Simulation summary

| Compound | Space group | Case | Theory | Result | observed |
|---|---|---|---|---|---|
| In2AlN3 | Imm2 | - | hybrid DFT (HSE06) | calculated lowest direct bandgap 1.63 eV; calculated band gap with SOC 1.63 eV | - |
| Y6UO12 | R-3 | - | hybrid DFT (HSE06) | calculated lowest direct bandgap 3.80 eV; calculated band gap with SOC 3.64 eV | - |
| Ba2SrTi2O7 | I4mm | - | hybrid DFT (HSE06) | calculated lowest direct bandgap 3.49 eV | - |
| BaLa2BeO5 | P21/c | - | hybrid DFT (HSE06) | calculated lowest direct bandgap 5.41 eV | - |
| Be2Si2AsP3 | C2 | - | hybrid DFT (HSE06) | calculated lowest direct bandgap 1.79 eV; calculated band gap with SOC 1.63 eV | - |
| Be2Ge2AsP3 | C2 | - | hybrid DFT (HSE06) | calculated lowest direct bandgap 1.80 eV; calculated band gap with SOC 1.41 eV; ρ_calc 3.83 g/cm³; decomposition energy (negative if stable) 4 meV/atom | - |
| Cd2GeO4 | Pnma | - | hybrid DFT (HSE06) | calculated lowest direct bandgap 3.08 eV; calculated band gap with SOC 3.08 eV | optical gap 3.15 eV (taken as an indirect transition, at an unstated temperature, from photoelectrolysis spectra) |
| Sb2Te3 | Pnma | - | HSE06+D3 | calculated lowest direct bandgap 0.91 eV; calculated band gap with SOC 0.53 eV; ρ_calc 6.81 g/cm³; decomposition energy (negative if stable) 34 meV/atom | Sb2Te3 (R-3m): band gap 0.3 eV (300 K); Sb2Te3 (rhombohedral, R-3m): density 6.5 g/cm³ |
| kesterite Cu2ZnGeTe4 | - | no spin | hybrid DFT (HSE06) | calculated lowest direct bandgap 0.83 eV; ρ_calc 5.85 g/cm³ | Cu2ZnGeTe4 (stannite, I-42m): density 6.067 g/cm³ (300 K, X-ray) |
| Ca2Ga2O5 | Ima2 | - | DFT (r2SCAN) | calculated lowest direct bandgap 3.00 eV | - |
| MgGa2SiN4 | I-42m | - | hybrid DFT (HSE06) | calculated lowest direct bandgap 4.38 eV; ρ_calc 4.71 g/cm³; decomposition energy (negative if stable) 30 meV/atom | - |
| InGaSe2 | P3m1 | - | rev-vdW-DF2 | calculated lowest direct bandgap 1.00 eV | - |
| Ge2TeS | P21/m | - | hybrid DFT (HSE06) | calculated lowest direct bandgap 1.14 eV; calculated band gap with SOC 0.83 eV | - |
| NbSb3O8 | P1 | - | hybrid DFT (HSE06) | calculated lowest direct bandgap 3.25 eV; calculated band gap with SOC 3.24 eV; ρ_calc 6.07 g/cm³; decomposition energy (negative if stable) 3 meV/atom | - |
| Na2Pb3Br8 | R-3m | - | hybrid DFT (HSE06) | calculated lowest direct bandgap 3.87 eV | - |
| MnNbCl6 | P-31c | - | hybrid DFT (HSE06) | calculated lowest direct bandgap 1.54 eV | - |